Simulation summary

## AgBi$_3$O$_6$ (P2/m)
HSE03 results
calculated band gap: 1.3 eV

## TiPtS$_4$ (P$\bar{3}$m1)
r2SCAN+D3(BJ) results
lowest optical phonon at the zone centre (negative if imaginary): 36.16 cm⁻¹

## AgTeF6 (Fm-3m), +2.4% biaxial strain in the (111) plane
HISS results
remark: without LO-TO splitting
top optical phonon: 532 cm⁻¹

## K2InBr5 (C2)
PBEsol results
calculated band gap: 2.7 eV

## LuLaN2 (R-3m)
r2SCAN results
hole mass (harmonic mean over directions): 0.457 m_e

## TaW2MoAs4 (Pmm2)
rev-vdW-DF2 results
density of states within about 0.2 eV of the Fermi level: 0.528 states/eV per atom

## Ta$_4$Cr (R$\bar{3}$m)
HSE03 results
volume: 17 Å³ per atom

## Al6P3AsSb2 (P3m1), -0.5% uniaxial strain along [0001]
r2SCAN results
calculated band gap: 0.5 eV

## Sc$_2$SeS$_2$ (Pm)
r2SCAN+D3(BJ)-ATM results
hole mass (harmonic mean over directions): 0.420 m_e
highest zone-centre vibration of the computed cell: 371.0 cm⁻¹
energy of mixing from Sc2Se3 and Sc2S3 in the P21/m structure: 5.379 meV/atom

## Ca$_2$IrO$_3$ (Immm)
r2SCAN results
volume: 13 Å³ per atom

## ordered Rb$_{0.4}$Li$_{0.6}$I (C2/m)
HSE06 results
calculated band gap: 5.1 eV

## Ba$_2$CaScSb$_2$ (P$\bar{4}$m2)
vdW-DF3-opt1 results
volume: 34 Å³ per atom

## Y$_2$ZrScP$_2$ (Immm)
PET-OMAD-S (machine-learned potential) results
bulk modulus: 91 GPa

## RuCo$_3$ (R$\bar{3}$m)
SevenNet-l3i5 (machine-learned potential) results
lowest optical phonon at the zone centre (negative if imaginary): 70.35 cm⁻¹

## KAgC$_2$ (P4/mmm)
optB86b-vdW results
energy of formation: 0.3 eV per atom

## Ga$_5$N$_4$As (I$\bar{4}$m2), using the Al$_5$N$_4$As cell parameters
PET-OMAD-S (machine-learned potential) results
remark: without LO-TO splitting
top optical phonon: 672 cm⁻¹

## As$_2$Se$_3$ (arsenic selenide) (C2/m)
PET-OMat-S+D3(BJ) (machine-learned potential) results
volume: 23 Å³ per atom
measured: volume 23.13 Å³/atom (diffraction)

## Be$_3$MgS$_3$Se (P3m1)
r2SCAN results
remark: without LO-TO splitting
top optical phonon: 630 cm⁻¹

## Ru$_2$PtIn (I4/mmm)
LDA results
energy of formation: 0.1 eV per atom

## Ca2PtZn (Amm2)
PET-OMAD-S (machine-learned potential) results
remark: without LO-TO splitting
top optical phonon: 212 cm⁻¹

## RbCl2 (I4/mmm)
WC results
remark: without LO-TO splitting
top optical phonon: 358 cm⁻¹

## Ru$_3$PdAl$_4$ (Im$\bar{3}$m)
WC results
remark: doubtful: it includes the strain energy of another functional's geometry
energy of mixing from PdAl and RuAl in the Pm-3m structure: -53.11 meV/atom

## Hf3C2N (I4/mmm)
HSE06 results
lowest optical phonon at the zone centre (negative if imaginary): 138.4 cm⁻¹

## SnVGe$_2$ (Pmc2$_1$)
r2SCAN results
remark: doubtful
density of states within about 0.2 eV of the Fermi level: 0.689 states/eV per atom

## ScMnAu4 (P4/mmm)
PBEsol+DMFT results
largest lasting moment of a d shell in the paramagnet: 3.846 μB
largest instantaneous moment of a d shell: 3.936 μB

## CdZn$_5$Te$_6$ (R3m)
Stillinger-Weber (force field) results
remark: without LO-TO splitting
top optical phonon: 276 cm⁻¹

## RuCo$_2$Ag (P3m1)
PBEsol results
density of states within about 0.2 eV of the Fermi level: 0.912 states/eV per atom
mean Fermi velocity: 3.234 10⁵ m/s
spin polarisation near the Fermi level: -5.22 %
largest spin moment on one atom: 1.730 μB

## MnCo2Sn (P4/mmm)
HSE06 results
density of states within about 0.4 eV of the Fermi level: 0.440 states/eV per atom
spin polarisation near the Fermi level: -34.63 %
largest spin moment on one atom: 4.062 μB
measured: MnCo2Sn (L2_1, Fm-3m): ordered moment 3.6 μB (for Mn)

## Li4AgAu3Se4 (C2/m)
r2SCAN results
remark: doubtful: it relaxed to a cell whose proportions differ from the given one's by over 8%
bulk modulus: 34 GPa

## InAl$_3$SbAs$_3$ (Pm), using the InGa$_3$SbAs$_3$ cell parameters
MACE-MPA-0 (machine-learned potential) results
remark: without LO-TO splitting
top optical phonon: 328 cm⁻¹

## Ca$_2$O$_2$BrCl (C2/m)
BEEF-vdW results
highest zone-centre vibration of the computed cell: 823.5 cm⁻¹

## Mg$_2$Al$_2$S$_3$Te$_2$ (P$\bar{3}$m1), (0001) plane strained biaxially by -2.4%
M06 results
calculated smallest direct gap: 4.397 eV